zircon-type scandium vanadate, P = 6 GPa by DFT (PBEsol) (remark: without LO-TO splitting) -> maximum zone-center phonon frequency (no LO-TO splitting) 956 cm⁻¹ [experiment: ScVO4 (I41/amd) at ambient pressure: highest zone-centre phonon 914.2 cm⁻¹ (powder, Raman)]
SnCu2Br6 (R-3), P = 2 GPa by HSE06+D3 -> calculated Eg^dir 1.711 eV
NaH2N (P-42_1m), -0.5% (001) biaxial strain by r2SCAN+D3(BJ) (remark: without LO-TO splitting) -> maximum zone-center phonon frequency (no LO-TO splitting) 3391 cm⁻¹ [experiment: unstrained NaH2N (Fddd): highest zone-centre phonon 3261 cm⁻¹ (powder, 295 K, Raman spectroscopy)]
RbSrCO3F (P-6m2), +1% biaxial strain in the (10-10) plane by PET-OMAD-S (machine-learned potential) -> strain energy Es 0.898 meV atom⁻¹, average in-plane stress (tensile positive) 0.883 GPa
InTe (indium monotelluride) (C2/m) by rVV10 -> calculated Eg^dir 0.283 eV [experiment: InTe (tetragonal TlSe-type, I4/mcm): band gap 0.4 eV (77 K, scanning tunnelling spectroscopy)]
SbN9 (R-3), P = 8 GPa by HSE06+D3(BJ) -> calculated Eg^dir 2.892 eV
ordered SnS0.25Se1.75 (P3m1) by optB86b-vdW -> hole eff. mass (directional harmonic avg.) 0.496 m0
Ca4NBiTe (Cmcm) by DFT (PBEsol) -> incompressibility 48 GPa